Crystal	Space group	Case	Functional	Remark	Result	experiment
V2AgGa	P4/mmm	-	DFT (r2SCAN)	-	average volume per atom 14 Å3/atom	-
Ge2Se3	R-3	-	rVV10	without LO-TO splitting	highest Γ-point phonon frequency 175 cm⁻¹	-
SrPtP	P-6m2	-	DFT (r2SCAN)	-	average volume per atom 22 Å3/atom	-
InGa4P2As3	R3m	-	GFN1-xTB (tight binding)	without LO-TO splitting	highest Γ-point phonon frequency 358 cm⁻¹	-
Sn2GeSi	Pmm2	biaxial ε_∥ = +1.5%, (001) plane	AM05	-	DOS near E_F (about ±0.2 eV) 0.069 states/eV per atom; strain energy per atom 3.445 meV/atom; half-trace of the in-plane stress tensor (compression negative) 1.290 GPa	-
CaMg3La2	P4/mmm	-	r2SCAN+SOC	-	average volume per atom 32 Å3/atom	-
Zr3RhIn3Ge2	P-62m	-	optB88-vdW	-	calculated bandgap 0.0 eV	-
CsCl-type RhMg	Pm-3m	-	optB88-vdW	doubtful: the average over energy may be far from the value at the Fermi level itself, and can even change the other way	DOS near E_F (about ±0.2 eV) 0.664 states/eV per atom	-
stannite Cu2HgSnSe4	I-42m	+0.5% uniaxial strain along [110]	DFT (r2SCAN)	-	lattice parameter a 5.879 Å; lattice parameter c 11.44 Å; theoretical density 6.400 g/cm^3; average distance from each atom to its closest neighbor 2.474 Å; minimum first-shell coordination distance d_min of Hg 2.687 Å; maximum distance from Hg to its first-shell neighbors 2.687 Å	unstrained Cu2HgSnSe4 (tetragonal, I-42m): a = 5.825 Å, density = 6.47 g/cm³ (experimental density)
Y2CuZnAs2O2	P-4m2	-	r2SCAN+D3(BJ)	-	average volume per atom 16 Å3/atom	-
HgGeS	P3m1	+2.4% biaxial strain in the (0001) plane	r2SCAN+rVV10	-	calculated minimum vertical band gap 1.552 eV	-
Ba2MnTeO6	Fm-3m	-1.5% biaxial strain in the (001) plane	DFT (r2SCAN)	not the ground state	average volume per atom 14 Å3/atom	unstrained Ba2MnTeO6 (Fm-3m): volume = 13.84 Å³/atom (100 K, diffraction)
Nb3MoS5Se3	P3m1	-	GFN1-xTB (tight binding)	doubtful: it relaxed to a cell whose proportions differ from the given one's by over 8%	calculated bandgap 0.0 eV	-
ZrTiP2O	C2/m	-	r2SCAN+D3(BJ)	-	DOS near E_F (about ±0.2 eV) 0.171 states/eV per atom	-
Cd2HgZnS4	R3m	+3% uniaxial deformation along [1-100], cell otherwise fixed	hybrid DFT (HSE06)	-	average distance from each atom to its closest neighbor 2.492 Å; minimum first-shell coordination distance d_min of Cd 2.549 Å; maximum distance from Cd to its first-shell neighbors 2.565 Å	-
SiC	P-6m2	-	r2SCAN+rVV10	doubtful: two programs disagree under rev-vdW-DF2	c-axis κ_lat at 300 K 5.393 W/mK	SiC (4H, P63mc): thermal conductivity = 345 W/(m K) (single crystal, along c, 300 K, semi-insulating)
Au2NiAg3In2	C222	-	DFT (r2SCAN)	-	formation enthalpy -0.1 eV/atom	-
NiPdO2	I4122	-	PBEsol+DMFT	-	calculated bandgap 1.1 eV	-
AuAsTe4	C2/m	at 4.5 GPa	DFT-PBEsol	without LO-TO splitting	highest Γ-point phonon frequency 174 cm⁻¹	-
LaCo2Ga2B	P4/mmm	shear strain of +1.12% between the [100] and [001] directions	PBEsol+DMFT	-	highest long-lived on-site d-electron moment in the paramagnetic (PM) phase 0.385 μ_B; maximum short-time (τ = 0) d-shell moment 1.446 μ_B; quasi-particle mass in units of the bare band mass 1.554	-
Mo2Si	I4/mcm	shear strain of +5.4% between the [100] and [001] directions	DFT (r2SCAN)	-	average distance from each atom to its closest neighbor 2.489 Å; minimum first-shell coordination distance d_min of Mo 2.503 Å; maximum distance from Mo to its first-shell neighbors 3.179 Å	-
Pt2Cu	I4/mmm	-	DFT (r2SCAN)	-	DOS near E_F (about ±0.2 eV) 1.154 states/eV per atom; mean Fermi speed 3.698 10⁵ m/s; polarization-averaged intraband plasma energy 6.805 eV; Drude plasma frequency for light polarized in the basal plane 7.315 eV; bare c-axis plasma frequency ω_p,c 5.649 eV; orientation-averaged ρλ product 5.953 10⁻¹⁶ Ω m²	-
Ba7CaO8	P-6m2	-	PBEsol+D3(BJ)	-	CBM effective mass 0.56 m_e	-
Mo2GaC	R3m	-	DFT-PBEsol	doubtful	out-of-plane (c-axis) ρλ product 20.21 10⁻¹⁶ Ω m²	-